First-principles data

Measurements on InN (F-43m) find a band gap of 0.61 eV (zincblende, direct). With HSEsol, we obtain for indium nitride (InN) (space group F4̄3m) a calculated electronic band gap of 0.55 eV. With WC, we obtain for L12 TiCo3 (space group Pm-3m) (-3% biaxial strain in the (110) plane) a calculated electronic band gap of 0.00 eV. With HSEsol, we obtain for strontium yttrium sulfide (SrY₂S₃) (space group Immm) a calculated electronic band gap of 0.00 eV. Calculations on lithium niobium ruthenium germanide (LiNbRuGe) (space group F4̄3m) with PBEsol yield a calculated electronic band gap of 0.36 eV. Calculations on zinc bismuth phosphide (ZnBiP) (space group P3m1) with HSE06 yield a calculated electronic band gap of 0.00 eV. With revTPSS, we obtain for lead cadmium zinc selenide (Pb₂CdZnSe₄) (space group Pmmm) a calculated electronic band gap of 0.00 eV. With HSE06, we obtain for the La-Au-Al compound La₂Au₆Al (space group P3̄m1) (uniaxial strain ε = -1.6% along [0001]) a calculated electronic band gap of 0.00 eV. In the lab, unstrained FeAl (Pm-3m) shows a band gap of 0 eV (metallic, no gap). Calculations on FeAl (space group Pm-3m) (+1.6% biaxial strain in the (111) plane, other dimensions held) with HSE06 yield a calculated electronic band gap of 0.00 eV.